Computed values

compound	symmetry	system	method	remark	result	measured
Cu₂Ba₂CS	No. 187	-	r2SCAN meta-GGA	-	volume per atom 21 A^3/atom	-
CoAgCu2	Pmm2	-1.6% uniaxial strain along [001]	DFT (PBEsol)	-	volume per atom 12 A^3/atom	-
tungsten diarsenide	No. 139	-	DFT (PBEsol)	-	D_calc 10.44 g/cm3; mean nearest-neighbour distance 2.653 Å; cell parameter a 3.093 Å; c-axis lattice parameter 11.09 Å; average distance from the As site to its 10 nearest neighbors 2.934 Å	-
α-quartz silica	No. 154	-1% biaxial strain in the (0001) plane	DFT (PBE)	-	low-frequency dielectric constant 5	unstrained SiO2 (quartz, P3121): static permittivity 4.6 (298 K, at 1 MHz)
gold(I) bromide	No. 138	-	optB88-vdW	doubtful: it includes the strain energy of another functional's geometry	E − E(I41/amd) -18.26 meV per atom	-
SiGe	I-4m2	-	DFT (PBE)	-	density of states N(E) averaged over approximately E_F ± 0.2 eV 0.371 states/eV per atom; mean magnitude of the group velocity on the Fermi surface 13.06 10⁵ m/s	-
SiGe5N8	I-4	-	DFT (PBEsol)	-	volume per atom 11 A^3/atom	-
La2TiGaO6	P4/mmm	at 10 GPa	HSE06 hybrid DFT	-	calculated electronic band gap 0.0 eV	-
Sn2Ge2SeTe3	Cm	-1.5% uniaxial strain along [001]	DFT (PBE)	doubtful: the gap is so narrow that the bands may be inverted	conduction-band effective mass 0.33 m₀	-
SnPbSSe	No. 187	at 2 GPa	rev-vdW-DF2	-	volume per atom 32 A^3/atom	-
HgCdSSe	No. 156	-	Stillinger-Weber (force field)	-	G_VRH 27.96 GPa; polycrystalline Young's modulus (Hill) 72.41 GPa; C11 98.19 GPa; C12 40.52 GPa; C13 37.27 GPa; C33 103.2 GPa	-
MnCuP	No. 129	+2.4% uniaxial strain along [100]	DFT (PBE)	-	volume per atom 13 A^3/atom	-
W2Mo3	Fmmm	-	RPBE	-	calculated electronic band gap 0.0 eV	-
V₂FeMgO₆	No. 1	-	PBE+U	-	maximum spin magnetic moment on a single atom 4.230 μ_B	-
GaAl₂P₂As	No. 8	-	PET-OMat-S (machine-learned potential)	-	θ_D from the mean sound velocity 432.1 K	-
SnGe₂SeTe₂	No. 44	+1.2% biaxial strain in the (001) plane	mBJ	-	calculated electronic band gap 0.3 eV	-
ordered Si₀.₃₇₅Ge₀.₆₂₅	No. 215	-	PET-OMAD-S (machine-learned potential)	-	estimated Vickers hardness (empirical correlation) 6.728 GPa; polycrystalline longitudinal sound velocity 5.520 km/s; polycrystalline shear wave velocity 3.217 km/s; θ_D from the mean sound velocity 381.7 K	-
In3AlSb2As2	C2	-1.6% biaxial strain in the (100) plane	DFT (PBEsol)	-	E_strain 3.918 meV per atom; mean in-plane stress σ_∥ (positive = tensile) -1.219 GPa	-
RuTiSr₂O₆	No. 87	+0.5% biaxial strain in the (001) plane	DFT (PBE)	-	density of states N(E) averaged over approximately E_F ± 0.2 eV 0.248 states/eV per atom; spin polarization around the Fermi energy -80.40 %; maximum spin magnetic moment on a single atom 1.373 μ_B; E_strain 0.487 meV per atom; mean in-plane stress σ_∥ (positive = tensile) 1.523 GPa	-
Ag2CuSn	Pm	+2.4% uniaxial strain along [010]	DFT (PBE)	-	volume per atom 18 A^3/atom	-
MoTiHf₂Si₄	No. 6	-	WC	doubtful: it includes the strain energy of another functional's geometry	E_form -0.7 eV/atom	-
NiFeO₂	No. 12	-0.5% uniaxial strain along [010]	DFT (PBEsol)	-	volume per atom 9 A^3/atom	-
Zn3Bi2	Pn-3m	-	DFT-LDA	-	volume per atom 26 A^3/atom	-
AlGaCu₂O₄	No. 164	+1% uniaxial strain along [11-20]	PBE0	-	calculated electronic band gap 3.6 eV	unstrained CuAl0.5Ga0.5O2 (alloy, R-3m): band gap 2.84 eV (optical absorption)
GaInAsSb	No. 160	+1.5% biaxial strain in the (0001) plane	r2SCAN meta-GGA	-	calculated electronic band gap 0.0 eV	-
GeSb₂SeTe₃	-	two-dimensional crystal	MACE-MPA-0 (machine-learned potential)	-	mean in-plane stiffness (2D Young's modulus) 52.30 N/m	-
In₂Co	No. 139	-	DFT (PBE)	-	D_calc 8.323 g/cm3; mean nearest-neighbour distance 2.727 Å; cell parameter a 3.119 Å; c-axis lattice parameter 11.84 Å; average distance from the Co site to its 12 nearest neighbors 2.858 Å	In2Co (CuMg2 type, Fddd): density 8.68 g/cm³
millerite (nickel(II) sulfide)	No. 160	-	DFT (PBE)	-	E_form -0.4 eV/atom	formation enthalpy -82 kJ/mol (millerite, 298.15 K)
YCoGa5	P4/mmm	at 3 GPa	DFT (PBE)	-	density of states N(E) averaged over approximately E_F ± 0.2 eV 0.278 states/eV per atom	-
B2 VRu	Pm-3m	-	PET-OMat-S (machine-learned potential)	-	bulk modulus 227 GPa	-
SrCu2As2	P-3m1	+2.4% biaxial strain in the (0001) plane	CHGNet 0.3.0 (machine-learned potential)	-	E_strain 3.035 meV per atom; mean in-plane stress σ_∥ (positive = tensile) 1.008 GPa	-
InMn₂B₂	No. 65	-	r2SCAN meta-GGA	doubtful: it includes the strain energy of another functional's geometry	E_form 0.0 eV/atom	-